Calculations on InSCl in R3m with r2SCAN+D3(BJ) (remark: without LO-TO splitting) yield a highest Γ-point phonon frequency of 359 cm⁻¹.
With GFN1-xTB (tight binding), we obtain for MgTi2O4 in Fd-3m (+2% uniaxial strain along [001], other dimensions held) (remark: without LO-TO splitting) a highest Γ-point phonon frequency of 532 cm⁻¹.
Calculations on antimony(III) oxide (Sb2O3) in P-42_1c with DFT-r2SCAN (remark: without LO-TO splitting) yield a highest Γ-point phonon frequency of 713 cm⁻¹. Measurements on Sb2O3 (Pccn) find a highest zone-centre phonon of 683 cm⁻¹ (by Raman scattering).
With HSE06+D3, we obtain for C3IN in P21/m (on the lattice of C3BrN) (remark: without LO-TO splitting) a highest Γ-point phonon frequency of 2391 cm⁻¹.
Calculations on Ti2Ni3Al in P4/mmm with DFT-r2SCAN (remark: without LO-TO splitting) yield a highest Γ-point phonon frequency of 323 cm⁻¹.
Calculations on PtAg3 in Pm-3m (ε_biax = -1% in the (111) plane) with PET-OMAD-S (machine-learned potential) (remark: without LO-TO splitting) yield a highest Γ-point phonon frequency of 195 cm⁻¹.
Calculations on CsIrSe2 in R3m with DFT-r2SCAN (remark: without LO-TO splitting) yield a highest Γ-point phonon frequency of 214 cm⁻¹.
Calculations on LaPd2 in Fd-3m with SevenNet-0 (machine-learned potential) (remark: without LO-TO splitting) yield a highest Γ-point phonon frequency of 223 cm⁻¹.
Calculations on Ag2Zn2In2TeSe5 in P1 with DFT-PBEsol (remark: without LO-TO splitting) yield a highest Γ-point phonon frequency of 226 cm⁻¹.
Calculations on SrPdAs in P63/mmc with DFT-HSE06 (remark: without LO-TO splitting) yield a highest Γ-point phonon frequency of 227 cm⁻¹.
Calculations on Rb4KH5 in R-3m with PET-OMAD-S (machine-learned potential) (remark: without LO-TO splitting) yield a highest Γ-point phonon frequency of 769 cm⁻¹.
With DFT-r2SCAN, we obtain for Cs2ThAu2Te4 in C2/m (remark: without LO-TO splitting) a highest Γ-point phonon frequency of 151 cm⁻¹.